Calculated properties

We ran revPBE+D3 on orthorhombic silicon diselenide and found that its volume is 25.5 Å³ per atom. In experiments on it, the volume is 28.28 Å³/atom (diffraction). We ran rev-vdW-DF2 on rocksalt rubidium iodide and found that its volume is 49.0 Å³ per atom. When it is measured, the volume is 49.47 Å³/atom (diffraction). We ran HSE on hcp scandium (P63/mmc, #194) and found that its volume is 25.1 Å³ per atom. Measurements on Sc (P63/mmc) find a volume of 24.81 Å³/atom (diffraction). When orthorhombic Cs2Cd3Te4 (Ibam, #72) is calculated with PBE+D3, the volume is 37.8 Å³ per atom. In the lab, it shows a volume of 37.08 Å³/atom (diffraction). We ran revPBE+D3 on hexagonal Hg3AsS4Br (P63mc, #186) and found that its volume is 24.1 Å³ per atom. When alpha-lithium orthoborate is calculated with LDA, the volume is 8.2 Å³ per atom. As measured, it has a volume of 8.74 Å³/atom (diffraction). We ran GGA-PBE on hexagonal diiron phosphide and found that its volume is 11.1 Å³ per atom. In experiments on Fe2P (P-62m), the volume is 11.42 Å³/atom (85 K, diffraction). We ran PBE0 on B2 rhodium aluminide (Pm-3m, #221) and found that its volume is 13.1 Å³ per atom. We ran MS2 on hexagonal Fe2Mo3O8 (P63mc, #186) and found that its volume is 11.1 Å³ per atom. Experiment gives it a volume of 11.16 Å³/atom (diffraction). We ran r2SCAN+rVV10 on sulvanite Cu3NbS4 (P-43m) and found that its volume is 20.1 Å³ per atom. When it is measured, the volume is 20.80 Å³/atom (294 K, diffraction). When vacancy-ordered double perovskite rubidium hexabromostannate (Fm-3m, #225) is calculated with HSE, the volume is 36.2 Å³ per atom. We ran PBE+D3 on CsH2PO4 (P21/m) and found that its volume is 14.7 Å³ per atom. Experimentally, it has a volume of 14.67 Å³/atom (diffraction). When orthorhombic rubidium tetrachlorocuprate (Cmce, #64) is calculated with vdW-DF3-opt2, the volume is 27.3 Å³ per atom. When Rb2CuCl4 (Cmce) is measured, the volume is 28.70 Å³/atom (diffraction). We ran LAK on half-Heusler MnNiSb (F-43m) and found that its volume is 18.0 Å³ per atom. In experiments on it, the volume is 17.29 Å³/atom (diffraction). When rhombohedral gadolinium iron borate (R32, #155) is calculated with optB88-vdW, the volume is 10.2 Å³ per atom. Measurements on GdFe3(BO3)4 (R32) find a volume of 9.87 Å³/atom (297 K, diffraction). When CdO (Fm-3m) is calculated with r²SCAN, the volume is 13.0 Å³ per atom. Experimentally, it has a volume of 12.94 Å³/atom (diffraction).